Cs₂ThI₆ (#164) was studied in HSE06, where its volume per atom equals 51.1 Å³ per atom.
Within HSE06, ordered Ga₀.₈Al₀.₂P₀.₆As₀.₄ (#160) is found to have a volume per atom of 21.4 Å³ per atom.
Within HSE06, Co₂Cu₂In₂BiSb (#6) is found to have a volume per atom of 17.1 Å³ per atom.
PdCoSb₄ (#14) was studied in r2SCAN+rVV10, where its volume per atom equals 21.3 Å³ per atom.
Within HSE06, Ag₂ZrCl₆ (#148) is found to have a volume per atom of 26.8 Å³ per atom.
alpha-RuI₃ (#148) was studied in optB88-vdW, where its volume per atom equals 33.6 Å³ per atom.
Ti₂MoAl₂ (#2) was studied in r²SCAN, where its volume per atom equals 15.9 Å³ per atom.
Within MACE-MPA-0 (machine-learned potential), K2NiF4-type Ca₂SiO₄ is found to have a volume per atom of 10.9 Å³ per atom. Experimentally, Ca2SiO4 (P21/c) has a volume of 12.37 Å³/atom (diffraction).
RhZn₂Al₆ (#189) was studied in r²SCAN, where its volume per atom equals 15.3 Å³ per atom.
HfNb₂Zr₃GeSi₂ (#38) was studied in PBEsol, where its volume per atom equals 18.2 Å³ per atom.
Within MACE-MPA-0 (machine-learned potential), TiMn2O6 (P-31m) (remark: not the ground state) is found to have a volume per atom of 10.0 Å³ per atom.
Within MACE-MPA-0+D3(BJ) (machine-learned potential), CaLaAgTe₃ (#11) is found to have a volume per atom of 29.9 Å³ per atom.
Within SevenNet-l3i5 (machine-learned potential), Pt₄Co (#87) is found to have a volume per atom of 14.9 Å³ per atom.
YRu₂BP (#63) was studied in r²SCAN, where its volume per atom equals 15.0 Å³ per atom.
Within PBEsol, ordered Zn₁.₅Cd₀.₅GePbAs₄ (#5) is found to have a volume per atom of 24.9 Å³ per atom.
Within BLYP, W is found to have a volume per atom of 16.7 Å³ per atom. Experimentally, W (Im-3m) has a volume of 15.85 Å³/atom (diffraction).
BaZrO₃ (#74) was studied in vdW-DF-cx, where its volume per atom equals 14.8 Å³ per atom. When BaZrO3 (Pm-3m) is measured, the volume is 14.73 Å³/atom (diffraction).
VZn₃Ga₃ (#166) was studied in HSEsol, where its volume per atom equals 15.3 Å³ per atom.
Ba₄H₄Se₄I₃Br (#8) was studied in PBEsol, where its volume per atom equals 33.0 Å³ per atom.
V₂Mo₁₃ (#2) was studied in PET-OMAD-S (machine-learned potential), where its volume per atom equals 15.0 Å³ per atom.
Sr₄Ni₃PdSe₈ (#12) was studied in PBEsol, where its volume per atom equals 24.0 Å³ per atom.
Hf₂MoPd (#123) was studied in r²SCAN, where its volume per atom equals 18.1 Å³ per atom.
Within LDA, NiSn₃ (#176) is found to have a volume per atom of 20.8 Å³ per atom.
Ti2WCr3 (P4/mmm) was studied in BEEF-vdW (remark: doubtful), where its volume per atom equals 14.0 Å³ per atom.
Within r²SCAN, La₂ZnCd₂Ga₂ (#8) is found to have a volume per atom of 23.6 Å³ per atom.
Na2Ge2BiSbTe6 (Cm) was studied in r²SCAN, where its volume per atom equals 30.6 Å³ per atom.
NaTePO₅ (#2) was studied in HSE06, where its volume per atom equals 13.7 Å³ per atom.
Within rVV10, NbCr₂Se₆ (#12) is found to have a volume per atom of 21.7 Å³ per atom.
ordered ZnSe₀.₂Te₀.₈ (#119) was studied in HSE06, where its volume per atom equals 27.8 Å³ per atom.
Within PBEsol, ordered PbSe₀.₂₅S₀.₇₅ (#65) is found to have a volume per atom of 26.3 Å³ per atom.
Sc3FeC4 (Immm) was studied in PBEsol, where its volume per atom equals 10.8 Å³ per atom. In the lab, Sc3FeC4 (Immm) shows a volume of 11.16 Å³/atom (293 K, diffraction).
ordered Si₀.₆₂₅Ge₀.₃₇₅O₂ (#1) was studied in r²SCAN, where its volume per atom equals 12.1 Å³ per atom.